Calculations on NiPd (P4/mmm) (3/3 SL) with revPBE yield a density of states within about 0.4 eV of the Fermi level of 1.447 states/eV per atom, a spin polarisation near the Fermi level of -50.18 % and a largest spin moment on one atom of 0.720 μB.

With GGA-PBEsol, we obtain for Hf3Zr3C2N2 (R-3) (2/2 SL) a density of states within about 0.4 eV of the Fermi level of 0.571 states/eV per atom.

With r2SCAN+D3(BJ), we obtain for SiGeS4 (Pbcm) (2 + 2 superlattice) a volume of 25 Å³/atom.

Calculations on Sc2In (P6_3/mmc) with LAK (remark: doubtful) yield a density of states within about 0.4 eV of the Fermi level of 1.001 states/eV per atom.

Calculations on TaNbC2 (Pmma) with PET-OMat-S (machine-learned potential) yield an elastic Debye temperature of 517.1 K.

With revTPSS, we obtain for RbCaYTe3 (Cmcm) (remark: doubtful: it includes the strain energy of another functional's geometry) an energy of formation of -1.4 eV/atom.

Calculations on a 2D form of TaS2 (tantalum(IV) sulfide) (bilayer, parallel stacking, S over Ta) with PBE+D3(BJ) yield a density of states within about 0.2 eV of the Fermi level of 0.483 states/eV per atom and a binding energy of the two layers of 0.509 J/m².

With rev-vdW-DF2, we obtain for In3GaTe2S2 (P3m1) (remark: doubtful: the gap is so narrow that the bands may be inverted) a mean electron mass of 0.25 m_e.

Calculations on CeHfO4 (P4/mmm) (1/1 SL) with GGA-PBEsol yield a density of 8.899 g/cm³, a mean distance to the nearest neighbour of 2.234 Å, a lattice constant a of 3.688 Å, a lattice constant c of 5.248 Å, a mean distance from Ce to its 8 nearest neighbours of 2.309 Å and a mean distance from Hf to its 8 nearest neighbours of 2.219 Å.

With PET-OMat-S (machine-learned potential), we obtain for WVN2 (Pmma) an energy of formation of -0.7 eV/atom.

Calculations on RbNaLi2Se4 (P-6m2) (1/1 SL) with PBE+D3(BJ) (remark: doubtful: it includes the strain energy of another functional's geometry) yield an energy of formation of -0.7 eV/atom.

With PBE+D3(BJ), we obtain for GeSSe (P3m1) a density of 4.885 g/cm³, a mean distance to the nearest neighbour of 2.481 Å, a lattice constant a of 3.510 Å, a lattice constant c of 5.851 Å and a mean distance from Ge to its 6 nearest neighbours of 2.494 Å. Experimentally, GeSSe (β) has a density of 3.6 g/cm³ (after shock compression).

Calculations on TiAl (titanium monoaluminide) (P-3m1) (2/2 SL) with GGA-PBEsol yield a volume of 16 Å³/atom.

With GGA-PBE, we obtain for GaAs (gallium(III) arsenide) (R-3m) a volume of 24 Å³/atom. Experiment gives GaAs (F-43m) a volume of 22.59 Å³/atom (diffraction).

With GGA-PBE, we obtain for TiRu2Al (P4/mmm) a volume of 14 Å³/atom.

Calculations on FeNiB2 (Pmc2_1) with PET-OMat-S (machine-learned potential) yield an energy of formation of -0.3 eV/atom.